First-principles data

Compound, Symmetry, Case, Theory, Remark, Result, expt.
monoclinic SiSSe, No. 14, uniaxial strain ε = -2% along [001], LDA, -, volume 23.1 Å³ per atom, -
TiAlBr6, R-3, -, PET-OMat-S (machine-learned potential), -, volume 26.9 Å³ per atom, -
Cs2Ca2H2Cl3F, Cmme, -, SevenNet-0+D3(BJ) (machine-learned potential), -, volume 25.3 Å³ per atom, -
CdHg7S5Se3, P3m1, -, SevenNet-0 (machine-learned potential), -, elastic constant C44 9.40 GPa; Poisson's ratio (Hill average) 0.382; longitudinal speed of sound in a polycrystal 2.957 km/s; transverse speed of sound in a polycrystal 1.293 km/s; elastic Debye temperature 142.5 K, -
orthorhombic La4Ge2SSe, No. 65, -, PET-OMAD-S (machine-learned potential), -, formation energy -1.41 eV per atom, -
tetragonal RhCo2Ir2Al5, No. 123, -, HSE06, doubtful, formation energy -0.97 eV per atom, -
monoclinic IrRhSi2, No. 11, -, SCAN, "doubtful: the average over energy may be far from the value at the Fermi level itself, and can even change the other way", density of states within about 0.2 eV of the Fermi level 0.321 states/eV per atom, -
cubic Rb2MgCdF6, No. 225, -, PBEsol+D3, -, formation energy -2.92 eV per atom, -
Pd7Cd, Fm-3m, -, r2SCAN+D3(BJ), -, calculated band gap 0.00 eV, -
monoclinic C2Sb2O6S2, No. 15, 6 GPa, r2SCAN+D3(BJ), -, lowest optical phonon at the zone centre (negative if imaginary) -60.55 cm⁻¹, -
trigonal Pb2Hg3SnS6, No. 156, -, optB88-vdW, -, volume 24.1 Å³ per atom, -
hexagonal Ca2In, No. 189, -, r²SCAN, -, volume 33.0 Å³ per atom, Ca2In (Pnma): volume = 32.53 Å³/atom (diffraction)